Simulation summary

BiAlO3 (R3m) / PBEsol+D3(BJ) / CBM effective mass 0.30 m₀
monoclinic Mn₂SeTe (P2/m), uniaxial [001] strain of -1.5% / rSCAN / magnetic moment 0.00 μB per atom
BaFe2P2I2 (Immm) / PBEsol+U (remark: doubtful: the cells may differ in a second way, such as a distortion that only some of them made, so their differences needn't come from the stated change) / mean density of states in a window of roughly ±0.2 eV centred on EF 0.483 states/eV per atom / spin polarization near the Fermi level 32.84 % / maximum local spin moment 2.658 Bohr magnetons
fcc Fe / r2SCAN (remark: not the ground state) / magnetic moment 2.83 μB per atom; vs observed: Fe (fcc, Fm-3m): saturation moment per atom = 2.5 μB (film, metastable fcc, epitaxial, high-spin, lattice constant 3.65 A)
GaSe, isolated sheet / LAK / lowest Γ-point phonon frequency excluding acoustic modes (imaginary reported as negative) 100.5 cm⁻¹
trigonal Zn₃S₂Se (P3m1), (0001) in-plane biaxial strain of +2% / PET-OMat-S (machine-learned potential) / average volume per atom 21.9 A^3/atom
rhombohedral AsNiO₃ (R3̄c) / MACE-MPA-0 (machine-learned potential) (remark: not the ground state; doubtful: it relaxed to a cell whose proportions differ from the given one's by over 8%) / elastic stiffness coefficient c44 54.26 GPa / ν (Hill average) 0.312 / polycrystalline longitudinal elastic wave velocity vl 6.253 km/s / polycrystalline transverse sound velocity 3.266 km/s / Debye temperature ΘD from the average sound velocity 483.6 K
orthorhombic NbTi₃Si₄ (Pmmm), (100) in-plane biaxial strain of -0.75% / PBE / largest Si–ligand distance in the first coordination shell 2.909 Å / out-of-plane strain ε⊥ for the (100) orientation 0.699 %
diamond cubic Sn / GFN1-xTB (tight binding) / Vickers hardness HV from an empirical formula 2.522 GPa / polycrystalline longitudinal elastic wave velocity vl 3.762 km/s / polycrystalline transverse sound velocity 1.708 km/s / Debye temperature ΘD from the average sound velocity 176.2 K; vs observed: Debye temperature = 210 K (gray, calorimetric, low-temperature limit); Sn (I41/amd): Vickers hardness = 0.0647 GPa (polycrystal, load 0.49 N, 298 K, Vickers microhardness), longitudinal speed of sound = 3380 m/s (293 K), transverse speed of sound = 1600 m/s, or 1.6 km/s (polycrystal)
GeZnSSe (P-6m2), at 1.5 GPa / LDA / average volume per atom 23.3 A^3/atom
trigonal B₅AlSb₆ (P3m1) / PET-OMAD-S (machine-learned potential) / ΔEf 0.37 eV atom⁻¹
CrGaS₂I₂, isolated sheet / PBEsol / E_vac − E_VBM 5.41 eV
monoclinic Ga₄Al₄P₃As₅ (Pm) / PET-OMat-S (machine-learned potential) / average volume per atom 22.6 A^3/atom
YInN2 (P4/nmm) / HSE06 / theoretical VBM–CBM gap 1.66 eV
PtTa4C4Sn (P3m1), at 1.5 GPa / PBEsol / average volume per atom 15.4 A^3/atom
CdI2-type PtO₂, (0001) in-plane biaxial strain of +3.6% / rVV10 / lowest Γ-point phonon frequency excluding acoustic modes (imaginary reported as negative) 455.5 cm⁻¹